{"formula": "SnCd3S4", "sg": "Cmmm", "xc": "DFT (PBEsol)", "density of states within about 0.2 eV of the Fermi level [states/eV per atom]": 0.144}
{"formula": "delta-CuTi", "xc": "DFT (PBEsol)", "density of states within about 0.2 eV of the Fermi level [states/eV per atom]": 1.242, "mean Fermi velocity [10⁵ m/s]": 3.833}
{"formula": "Co3PdSi4", "sg": "R3", "case": "-1% biaxial strain in the (10-10) plane", "xc": "DFT (PBEsol)", "density of states within about 0.2 eV of the Fermi level [states/eV per atom]": 0.414, "energy relative to the unstrained cell [meV/atom]": 2.732, "mean in-plane stress, positive in tension [GPa]": -3.838}
{"formula": "fcc copper", "measured": "shear modulus 48 GPa (fcc), Young's modulus 117 GPa (bulk material), C11 168.3 GPa (fcc), C12 121.4 GPa (single crystal, 300 K)", "xc": "revTPSS", "density of states within about 0.2 eV of the Fermi level [states/eV per atom]": 0.292, "mean Fermi velocity [10⁵ m/s]": 11.05, "shear modulus (Hill average) [GPa]": 66.78, "Young's modulus (Hill average) [GPa]": 178.1, "elastic constant C11 [GPa]": 222.2, "elastic constant C12 [GPa]": 156.1}
{"formula": "AuZn2Ge2", "sg": "Ccc2", "xc": "PBEsol+D3(BJ)", "density of states within about 0.2 eV of the Fermi level [states/eV per atom]": 0.354}
{"formula": "W4MoN5", "sg": "Cm", "case": "at 4 GPa", "xc": "LDA (VWN)", "density of states within about 0.2 eV of the Fermi level [states/eV per atom]": 0.523}
{"formula": "NiAs-type molybdenum mononitride", "sg": "P6₃/mmc", "case": "shear strain of +6.75% between the [112̄0] and [0001] directions", "xc": "DFT-LDA", "density of states within about 0.2 eV of the Fermi level [states/eV per atom]": 0.473, "mean Fermi velocity [10⁵ m/s]": 6.704, "energy relative to the unstrained cell [meV/atom]": 42.70, "shear stress [GPa]": 20.57}
{"formula": "Ti3PdSi4", "sg": "Pm", "xc": "DFT (PBE)", "density of states within about 0.2 eV of the Fermi level [states/eV per atom]": 0.674}
{"formula": "PdCu2AuSn2", "sg": "I4mm", "xc": "DFT (PBE)", "density of states within about 0.2 eV of the Fermi level [states/eV per atom]": 0.313}
{"formula": "InSb (indium antimonide)", "sg": "P4/mmm", "xc": "r2SCAN meta-GGA", "density of states within about 0.2 eV of the Fermi level [states/eV per atom]": 0.474, "mean Fermi velocity [10⁵ m/s]": 10.49}
{"formula": "Cd3In", "sg": "Pm-3m", "xc": "WC", "density of states within about 0.2 eV of the Fermi level [states/eV per atom]": 0.337, "mean Fermi velocity [10⁵ m/s]": 14.34}
{"formula": "AuIn", "sg": "P4/mmm", "xc": "rSCAN", "density of states within about 0.2 eV of the Fermi level [states/eV per atom]": 0.394}